DFT results

Formula, Symmetry, Case, Functional, Remark, Result, lab value
Bi-IV, "Cmce, orthorhombic", -0.75% biaxial strain in the (100) plane, GGA-PBEsol, -, longest Bi–neighbour distance in the first coordination sphere 3.692 Å; strain component in the direction normal to (100) 0.874 %, -
Ga2PAs, "Pmn21, orthorhombic", +2% biaxial strain in the (001) plane, WC, -, theoretical bandgap energy 0.70 eV, "unstrained Ga2PAs (alloy, F-43m): band gap = 2.0 eV (300 K)"
SiGe, P-6m2, +2% uniaxial strain along [11-20], GFN1-xTB (tight binding), -, "strain energy 3.035 meV per atom; uniaxial stress (+ tensile, − compressive) 2.056 GPa", -
ilmenite-type MnGeO3, "R-3, rhombohedral", at 5 GPa, HSE06 hybrid DFT, -, theoretical bandgap energy 3.67 eV, -
NaCl-type BaS, -, -, GGA-PBEsol, -, "average high-frequency dielectric constant 5.004; n_avg (long-wavelength limit, mean over directions) 2.237; birefringence Δn (n_e − n_o) 0.000", "electronic permittivity = 4.5 (rock-salt), refractive index = 2.155 (at 589 nm, 298 K)"
HfSe2, -, sheet, r2SCAN meta-GGA, -, m_e* 0.37 m_0, -
zinc-blende InP, -, "-1.5% uniaxial strain along [110], other dimensions held", r²SCAN+D3(BJ), -, "strain energy 2.387 meV per atom; uniaxial stress (+ tensile, − compressive) -1.938 GPa", -
CoBi, "P63/mmc, hexagonal", -, AM05, -, "near-Fermi-level density of states (DOS, window half-width ≈ 0.2 eV) 0.957 states/eV per atom; average Fermi velocity 3.786 10⁵ m/s", -
SnF2Br2, "Cmmm, orthorhombic", "+2.4% biaxial strain in the (010) plane, other dimensions held", HSE06 hybrid DFT, -, theoretical bandgap energy 2.64 eV, -
GeSiS2Se2, C2, +0.5% uniaxial strain along [001], DFT-LDA, doubtful, m_h* (harmonic average over directions) 0.991 m_0, -
CsI, Pm-3m, on the lattice of TlI, GGA-PBE, -, B_0 32 GPa, "unstrained CsI (CsCl type, Pm-3m): bulk modulus = 12.5 GPa (300 K, adiabatic, from measured single-crystal constants, ultrasonic pulse)"
La2YLuO6, "P3m1, trigonal", -, GGA-PBEsol, -, m_e* 1.03 m_0, -
NaAgCl2, "P-3m1, trigonal", "-2.25% biaxial strain in the (0001) plane, other dimensions held", GGA-PBEsol, -, ⟨d_NN⟩ 2.713 Å; shortest bond length from Cl to its first coordination sphere 2.695 Å; longest Cl–neighbour distance in the first coordination sphere 2.739 Å, -
Cs2TiGe3O9, "P63/m, hexagonal", "+1.5% biaxial strain in the (0001) plane, other dimensions held", GGA-PBE, -, m_e* 0.90 m_0, -
Fe3HgC, "Pm-3m, cubic", -, GGA-PBE, -, a 3.928 Å; D_calc 10.42 g/cc; ⟨d_NN⟩ 2.127 Å, -
PbI2, -, freestanding sheet, GGA-PBEsol, -, average two-dimensional elastic modulus E_2D 13.66 N/m, -